Simulation summary

GGA-PBEsol predicts that Mg6MnO8 [Fm-3m] (+1% uniaxial strain along [001], other dimensions held) has a net spin moment of 0.20 μ_B/atom.

r²SCAN predicts that NbPd2 intermetallic [Immm, No. 71] has a maximum distance from Nb to its first-shell neighbors of 2.832 Å.

HSE06+BSE gives BaTeCl6 [C2] a lowest direct exciton binding energy of 0.486 eV and a first bright exciton energy E_X of 2.454 eV.

GLLB-SC gives the barium titanium oxide BaTiO3 [P2_1/m, No. 11] a hole conductivity effective mass (directional harmonic mean) of 2.187 m_0.

HSE06+D3(BJ) gives C4H3BrN2 [P21/c] a cell volume per atom of 12.4 A^3/atom. Experimentally, it has a volume of 12.61 Å³/atom (193 K, diffraction).

BEEF-vdW gives Ga6IrTeSe [P-62c] (remark: doubtful) an electronic DOS in a window of about ±0.4 eV centered on the Fermi energy of 0.318 states/eV per atom.

r²SCAN gives BeHgC2N4 [C222] a cell volume per atom of 13.1 A^3/atom.

r²SCAN+D3(BJ) gives C3H20N4S10 [Fmm2, No. 42] (at 0.5 gigapascals) a lowest Γ-point phonon frequency excluding acoustic modes (imaginary reported as negative) of 20.79 cm-1.